DFT results

| formula | space group | system | method | average volume per atom [Å³ per atom] | experimental value |
|---|---|---|---|---|---|
| orthorhombic MgCuP | Pnma, no. 62 | +2% biaxial strain in the (100) plane | DFT (LDA) | 14.5 | - |
| α-CaF₂ | - | +2% biaxial strain in the (001) plane | SevenNet-0+D3(BJ) (machine-learned potential) | 14.1 | unstrained CaF2 (Fm-3m): volume 13.59 Å³/atom (diffraction) |
| monoclinic K₂PbSnO₃ | C2, no. 5 | - | PBE+D3(BJ) | 21.3 | - |
| monoclinic Ga₃AlO₆ | Cm, no. 8 | - | SevenNet-l3i5 (machine-learned potential) | 10.6 | - |
| cubic Cs₄I₃Br | Im3̄m, no. 229 | at 1.5 GPa | PET-OMat-S+D3(BJ) (machine-learned potential) | 41.8 | - |
| tetragonal MoSiAs | P4/nmm, no. 129 | - | AM05 | 15.2 | - |
| orthorhombic CaTiO3 | Pnma | -1% uniaxial strain along [001] | WC | 11.0 | unstrained CaTiO3 (Pnma): volume 11.17 Å³/atom (298 K, diffraction) |
| wurtzite InN | - | - | MACE-MPA-0+D3(BJ) (machine-learned potential) | 15.8 | volume 15.39 Å³/atom (diffraction) |